Simulation summary

Task: estimate the PET-OMAD-S (machine-learned potential) result for hexagonal WO3 (P6/mmm) (under uniaxial strain of -1.6% in the [0001] direction).
Answer: volume 14.8 Å³ per atom
When unstrained WO3 (P6/mmm) is measured, the volume is 14.99 Å³/atom (diffraction).

Task: estimate the PET-OMat-S (machine-learned potential) result for Pt3NiSi4 (Pm).
Answer: lowest optical phonon at the zone centre (negative if imaginary) 41.43 cm⁻¹

Task: estimate the LDA result for Y2InGaO6 (R3) (+1.5% shear strain between [1-100] and [0001]).
Answer: theoretical band gap 2.72 eV

Task: estimate the PW91 result for KLiTe2 (P63/mmc) (at 6 GPa) (remark: without LO-TO splitting).
Answer: highest zone-center phonon frequency 272 cm⁻¹

Q: What does MACE-MPA-0 (machine-learned potential) give for ordered Sn0.4Ge0.3Si0.3 (Imm2)?
A: The formation energy is 0.11 eV per atom.

Q: What does PBEsol give for YLuF6 (P2/m)?
A: The lattice constant a is 4.296 Å, the lattice constant b is 3.892 Å, the lattice constant c is 6.740 Å, the density is 5.569 g/cm³, the mean distance to the nearest neighbour is 2.214 Å and the β of the conventional cell is 90.03 °.

Task: estimate the LDA result for Hf2VWMn4 (R-3m).
Answer: density of states within about 0.2 eV of the Fermi level 0.652 states/eV per atom and largest spin moment on one atom 0.000 μB

Task: estimate the r2SCAN result for NaGe5 (P-421m).
Answer: volume 20.6 Å³ per atom

Q: What does r2SCAN give for Li2Cu2SeTe (P4mm)?
A: The formation energy is -0.68 eV per atom.

Task: estimate the PBEsol result for ordered Sn0.25Ge0.375Si0.375 (Cm) (under uniaxial strain of +1% in the [100] direction).
Answer: lattice constant a 13.63 Å, lattice constant b 4.093 Å, lattice constant c 7.099 Å, density 4.594 g/cm³, mean distance to the nearest neighbour 2.448 Å and shortest distance from Ge to its first shell of neighbours 2.412 Å

Task: estimate the LDA result for ZrO2 (P42/nmc).
Answer: elastic constant C33 350.9 GPa, elastic constant C44 41.18 GPa and Poisson's ratio (Hill average) 0.318
In experiments on it, the Poisson's ratio is 0.32 (tetragonal, ceramic).

Q: What does PBEsol give for CaSrZr2O6 (P4/mmm)?
A: The volume is 14.0 Å³ per atom.